Calculated properties

compound  symmetry  case  method  remark  result  measured
orthorhombic CaGeO$_{3}$ perovskite  -  point defect In$_{\mathrm{Ge}}$, 1 in 8  r2SCAN meta-GGA  -  calculated max. energy gap near E$_{F}$ 3.088 eV; calculated occupied-unoccupied gap 0.000 eV  -
silver cadmium indium sulfide AgCd$_{2}$InS$_{4}$  I-42m, #121  point defect Ti$_{\mathrm{In}}$, 1 in 5  HSE06 hybrid DFT  doubtful  calculated max. energy gap near E$_{F}$ 1.294 eV  -
CdZn$_{7}$S$_{6}$Te$_{2}$  P3m1, #156  point defect V$_{\mathrm{S}}^{×}$ (site 6 of 6), 48-atom cell  HSE03  -  calculated max. energy gap near E$_{F}$ 0.727 eV; calculated occupied-unoccupied gap 0.727 eV  -
beryllium yttrium chromium sulfide BeY$_{3}$CrS$_{7}$  P6$_{3}$, #173  -  HSE06 hybrid DFT  not the ground state  calculated max. energy gap near E$_{F}$ 1.951 eV; calculated occupied-unoccupied gap 1.951 eV; largest single-site spin moment (m$_{max}$) 2.924 μ_B  -
P$_{2}$S$_{5}$  C2/c, #15  -  DD-r2SCANH  -  calculated max. energy gap near E$_{F}$ 3.399 eV; calculated occupied-unoccupied gap 3.399 eV  -
In2Al6P5As3  P3m1  -  HSE06 hybrid DFT  -  calculated max. energy gap near E$_{F}$ 1.505 eV; calculated occupied-unoccupied gap 1.505 eV  -
triclinic BiTaO$_{4}$  -  point defect Li$_{\mathrm{Bi}}$ (site 2 of 2), 1 in 4  HSE06 hybrid DFT  -  calculated max. energy gap near E$_{F}$ 2.168 eV; calculated occupied-unoccupied gap 1.807 eV  undoped BiTaO4 (P-1): band gap = 3.06 eV (powder, UV-vis diffuse reflectance)
InAl2BP4  Pm  neutral Al vacancy (site 1 of 2), 32-atom cell  r2SCAN meta-GGA  -  calculated max. energy gap near E$_{F}$ 0.289 eV; calculated occupied-unoccupied gap 0.000 eV  -
ZnSiO$_{3}$  Pnma, #62  point defect In$_{\mathrm{Si}}$, 25% In  DD-r2SCANH  -  calculated max. energy gap near E$_{F}$ 3.378 eV; calculated occupied-unoccupied gap 1.331 eV; net spin magnetization integrated over the cell 1 μ_B; largest single-site spin moment (m$_{max}$) 0.522 μ_B  -
magnesium cadmium mercury sulfide Mg$_{3}$Cd$_{2}$HgS$_{6}$  Cm, #8  -  DD-RSH-CAM  -  calculated max. energy gap near E$_{F}$ 3.241 eV; calculated occupied-unoccupied gap 3.241 eV  -
SiSe$_{2}$  P2$_{1}$/c, #14  point defect Ru$_{\mathrm{Si}}$ (site 2 of 2), 1 in 8  rVV10  doubtful  calculated max. energy gap near E$_{F}$ 0.309 eV  undoped SiSe2 (phase not stated): band gap = 2.4 eV
calcium copper tungsten oxide CaCuW$_{2}$O$_{8}$  P-1, #2  -  HSEsol  doubtful  calculated max. energy gap near E$_{F}$ 2.972 eV  -
strontium copper selenide SrCu$_{2}$Se$_{2}$  P-3m1, #164  -  DFT-LDA  -  calculated max. energy gap near E$_{F}$ 0.318 eV; calculated occupied-unoccupied gap 0.318 eV  -
As2 Cu2 K3 Rb1  Pm  neutral rubidium vacancy, 32 atoms per supercell  RS-DDH  doubtful: the run may have ended in a false, metastable or unconverged electronic or spin state  calculated max. energy gap near E$_{F}$ 0.934 eV; largest single-site spin moment (m$_{max}$) 0.164 μ_B  -
indium gallium aluminum phosphide InGa$_{2}$AlP$_{4}$  I-4, #82  -  HSE06 hybrid DFT  -  calculated max. energy gap near E$_{F}$ 2.344 eV; calculated occupied-unoccupied gap 2.344 eV  -
wolframite-type InTaO$_{4}$  -  point defect Nb$_{\mathrm{In}}$, 1 in 4  HSE06 hybrid DFT  -  calculated max. energy gap near E$_{F}$ 3.528 eV; calculated occupied-unoccupied gap 1.450 eV; net spin magnetization integrated over the cell 2 μ_B; largest single-site spin moment (m$_{max}$) 1.476 μ_B  -
o-HfO$_{2}$  Pca2$_{1}$, #29  point defect Sn$_{\mathrm{Hf}}$, 1 in 8  HSE06 hybrid DFT  -  calculated max. energy gap near E$_{F}$ 5.613 eV; calculated occupied-unoccupied gap 5.613 eV  undoped HfO2 (phase not stated): band gap = 5.6 eV
magnesium cadmium sulfide Mg$_{5}$Cd$_{3}$S$_{8}$  P-4, #81  point defect Au$_{\mathrm{Cd}}$ (site 1 of 2), 1 in 6  DD-r2SCANH  -  calculated max. energy gap near E$_{F}$ 2.442 eV; calculated occupied-unoccupied gap 0.000 eV; net spin magnetization integrated over the cell 1 μ_B; largest single-site spin moment (m$_{max}$) 0.284 μ_B  -
NbOCl2Br  C2  neutral O vacancy, 30-atom cell  HSE06+D3(BJ)  -  calculated max. energy gap near E$_{F}$ 1.678 eV; calculated occupied-unoccupied gap 0.470 eV; net spin magnetization integrated over the cell 2 μ_B; largest single-site spin moment (m$_{max}$) 0.428 μ_B  -
WMo$_{3}$Se$_{3}$Te$_{5}$  P1, #1  point defect V$_{\mathrm{Se}}^{×}$ (site 3 of 3), 24-atom cell  N12-SX  -  calculated max. energy gap near E$_{F}$ 0.756 eV; calculated occupied-unoccupied gap 0.756 eV  -
AlBN2  Imm2  zinc substituting for boron (site 1 of 3), doped with 12.5% zinc  HSE06+D3(BJ)  doubtful: the cells may differ in a second way, such as a distortion that only some of them made, so their differences needn't come from the stated change  calculated max. energy gap near E$_{F}$ 2.538 eV  -
cesium silver carbide CsAgC$_{2}$  P4$_{2}$/mmc, #131  point defect H$_{\mathrm{i}}^{×}$, 32-atom cell  r2SCAN+rVV10  -  calculated max. energy gap near E$_{F}$ 1.983 eV; calculated occupied-unoccupied gap 0.510 eV  -
cadmium mercury telluride Cd$_{6}$HgTe$_{7}$  P1, #1  point defect H$_{\mathrm{i}}^{×}$, 28-atom cell  HSE06 hybrid DFT  -  calculated max. energy gap near E$_{F}$ 1.057 eV; calculated occupied-unoccupied gap 0.000 eV  -
La$_{2}$Zr$_{2}$GeO$_{9}$  C2/m, #12  point defect P$_{\mathrm{O}}$ (site 3 of 7), 1 in 18  DD-RSH-CAM  -  calculated max. energy gap near E$_{F}$ 2.393 eV; calculated occupied-unoccupied gap 2.393 eV; net spin magnetization integrated over the cell 1 μ_B; largest single-site spin moment (m$_{max}$) 0.420 μ_B  -
lanthanum tungsten oxide La$_{2}$W$_{2}$O$_{9}$  P-1, #2  point defect Ge$_{\mathrm{W}}$ (5-fold site), 1 in 4  DSH  doubtful  calculated max. energy gap near E$_{F}$ 3.392 eV  -
cubic CdSe  F-43m, #216  point defect Ge$_{\mathrm{Cd}}$, 1 in 16  HSE06 hybrid DFT  -  calculated max. energy gap near E$_{F}$ 1.130 eV; calculated occupied-unoccupied gap 1.130 eV  undoped CdSe (zincblende, F-43m): band gap = 1.7 eV (300 K)
Ga6PAs5  Pm  Te substituting for As (site 3 of 5), 1 in 10  DFT (PBEsol)  -  calculated max. energy gap near E$_{F}$ 0.422 eV; calculated occupied-unoccupied gap 0.000 eV  -
SnGe$_{3}$Si$_{2}$N$_{8}$  R-3m, #166  point defect V$_{\mathrm{Sn}}^{×}$, 56-atom cell  HSE06 hybrid DFT  -  calculated max. energy gap near E$_{F}$ 0.728 eV; calculated occupied-unoccupied gap 0.000 eV; net spin magnetization integrated over the cell 4 μ_B; largest single-site spin moment (m$_{max}$) 0.453 μ_B  -
In2Ga2Al3Sb7  P1  As substituting for Sb (site 3 of 7), 1 in 14  r2SCAN50  -  calculated max. energy gap near E$_{F}$ 3.051 eV; calculated occupied-unoccupied gap 3.051 eV  -
anatase TiO$_{2}$  I4$_{1}$/amd, #141  point defect Sr$_{\mathrm{Ti}}$, 1 in 10  rev-vdW-DF2+U  doubtful: the cell's symmetry or starting geometry may have kept it from a lower structure  calculated max. energy gap near E$_{F}$ 1.943 eV; calculated occupied-unoccupied gap 1.943 eV  undoped TiO2 (anatase, I41/amd): band gap = 3.2 eV (bulk)
Mg2GeSi2O8  C2/m  neutral Ge-on-Mg antisite, 26-atom cell  HSE06 hybrid DFT  -  calculated max. energy gap near E$_{F}$ 2.862 eV; calculated occupied-unoccupied gap 2.862 eV  -
potassium indium bromide KInBr$_{3}$  P-3, #147  point defect Ga$_{\mathrm{In}}$ (site 2 of 2), 1 in 8  DD-RSH-CAM  -  calculated max. energy gap near E$_{F}$ 4.695 eV; calculated occupied-unoccupied gap 4.695 eV  -